DFT (PBE) run on rock-salt titanium carbide finished: DOS within ~0.4 eV of E_F = 0.162 states/eV per atom
PET-OMAD-S (machine-learned potential) run on ordered GaSb₀.₅P₀.₅ (P4̄m2, no. 115) finished: atomic volume = 24.0 Å³ per atom
SCAN run on Ni₂Ga₃ (P3̄m1, no. 164) finished: atomic volume = 13.4 Å³ per atom; vs experimental value: volume 13.89 Å³/atom (diffraction)
GW (G0W0@PBE) run on zinc-blende ZnS (F4̄3m, no. 216), +2% (001) biaxial strain finished: calculated band-gap energy = 3.21 eV; vs experimental value: unstrained ZnS (zinc blende, F-43m): band gap 3.68 eV (direct, bulk)
PET-OMAD-S (machine-learned potential) run on hexagonal close-packed ruthenium, at a pressure of 9 GPa (remark: without LO-TO splitting) finished: highest-frequency Γ mode without LO–TO splitting = 272 cm⁻¹
DFT (PBE) run on B1 yttrium monoselenide, -1% (001) biaxial strain finished: calculated band-gap energy = 0.00 eV; vs experimental value: unstrained YSe (Fm-3m): band gap 0 eV (a metal, no gap)
PET-OMat-S+D3(BJ) (machine-learned potential) run on GaAl₂AsP₂ (P3m1, no. 156) finished: ΔH_f = -0.46 eV/atom
DFT (PBE) run on SrZn₂N₂ (P3̄m1, no. 164) finished: atomic volume = 13.8 Å³ per atom
PET-OMat-S+D3(BJ) (machine-learned potential) run on Cu₂InScO₄ (R3̄m, no. 166) finished: atomic volume = 13.3 Å³ per atom
DFT (PBEsol) run on LaRh₃B₂ (P6/mmm, no. 191) finished: ρ(300 K) = 28.8 micro-ohm cm
DFT (PBE) run on AuPd₂CuSn₂ (P3̄m1, no. 164) finished: calculated band-gap energy = 0.00 eV
DFT (PBEsol) run on ε-hafnium dihydride (I4/mmm, no. 139) finished: elastic Debye temperature θ_D = 283.7 K
DFT (PBEsol) run on SrTl (Pm3̄m, no. 221) finished: incompressibility = 30 GPa
MACE-MPA-0 (machine-learned potential) run on TiMoCu2 (P4mm) (remark: doubtful: the cell is unstable against strain in DFT) finished: C11 = 156.2 GPa, C12 = 164.3 GPa, C13 = 136.7 GPa, C33 = 285.4 GPa, C44 = 55.26 GPa
DFT (PBEsol) run on KTO (KTaO₃) (Pm3̄m, no. 221) finished: atomic volume = 12.7 Å³ per atom; vs experimental value: volume 12.69 Å³/atom (298 K, diffraction)
DFT (PBEsol) run on Si2N2O (Cmc21) finished: ΔH_f = -1.77 eV/atom; vs experimental value: formation enthalpy -925 kJ/mol (sinoite, 298.15 K)
PBE+D4 run on rock-salt sodium bromide, at a pressure of 4 GPa finished: hole conductivity effective mass (directional harmonic mean) = 0.868 m₀
GFN1-xTB (tight binding) run on TaSi₃C₄ (P3m1, no. 156) finished: atomic volume = 11.9 Å³ per atom
HSE06@PBE run on carbon (C) (Fd3̄m, no. 227), at a pressure of 16 GPa finished: calculated E_g (direct) = 7.061 eV; vs experimental value: C (Fd-3m) at ambient pressure: smallest direct gap 7.3 eV (ultraviolet reflectance with Kramers-Kronig analysis)
DFT-LDA run on ordered Mg₀.₅Zn₀.₅O (P6̄m2, no. 187) finished: atomic volume = 10.7 Å³ per atom
DFT (PBE) run on wurtzite cadmium selenide (P6₃mc, no. 186), at a pressure of 2 GPa finished: atomic volume = 28.9 Å³ per atom; vs experimental value: CdSe (P63mc) at ambient pressure: volume 28.05 Å³/atom (diffraction)
DFT-LDA run on cubic potassium antimonide finished: atomic volume = 34.1 Å³ per atom; vs experimental value: volume 38.29 Å³/atom (diffraction)
DFT-LDA run on AgIr₃ (Pm3̄m, no. 221) finished: DOS within ~0.4 eV of E_F = 1.437 states/eV per atom, ΔE_mix vs. Fm3̄m Ir and Fm3̄m Ag = 482.4 meV atom⁻¹
PBE+rVV10L run on Ni₃ZnN (Pm3̄m, no. 221) finished: DOS within ~0.2 eV of E_F = 0.667 states/eV per atom
DFT (PBEsol) run on TiW₃ (Cmmm, no. 65) finished: mass density = 15.88 g/cc, mean nearest-neighbour (NN) spacing = 2.718 Å, lattice parameter along the a axis = 3.152 Å, b = 4.477 Å, lattice parameter c = 8.882 Å, mean W-site bond distance (CN = 8) = 2.729 Å
PW91 run on B4 magnesium selenide finished: atomic volume = 26.8 Å³ per atom
DFT-LDA run on NaCl-type potassium bromide finished: calculated band-gap energy = 4.32 eV; vs experimental value: band gap 7.4 eV
DFT (PBEsol) run on B2 MgSc (Pm3̄m, no. 221) finished: ρ(300 K) = 26.5 micro-ohm cm
DFT (PBEsol) run on ordered Mg₀.₂₅Zn₀.₇₅S (P4̄3m, no. 215) finished: frequency of the highest optical mode at Γ in the computed cell = 363.8 cm⁻¹, enthalpy of mixing ΔH_mix from the F4̄3m end members ZnS and MgS = 11.35 meV atom⁻¹
WC run on kotulskite (palladium monotelluride) (P6₃/mmc, no. 194), -1.5% (0001) biaxial strain finished: DOS within ~0.2 eV of E_F = 0.496 states/eV per atom, average electron speed at the Fermi level = 5.842 10⁵ m/s
r2SCAN meta-GGA run on B2 IrAl (Pm-3m) finished: λ_ep = 0.098, mean free path of electrons at 300 K = 122.5 nm
DFT (PBE) run on SbAl (Pmmn, no. 59) (remark: doubtful: it relaxed to a cell whose proportions differ from the given one's by over 8%) finished: atomic volume = 25.8 Å³ per atom; vs experimental value: SbAl (F-43m): volume 28.86 Å³/atom (diffraction)